Simulation summary

MnCu (P4/mmm) | MS-PBEl | atomic volume: 12.8 Å^3/atom
Ga<sub>2</sub>LiRu (Fm-3m) | SG4 | atomic volume: 13.4 Å^3/atom; vs lab value: volume 14.03 Å³/atom (diffraction)
K2NaTa3O9 (P-3m1) | r2SCAN-L | atomic volume: 12.7 Å^3/atom
CaCu<sub>2</sub>PSi (I4mm) | PBEsol | atomic volume: 15.3 Å^3/atom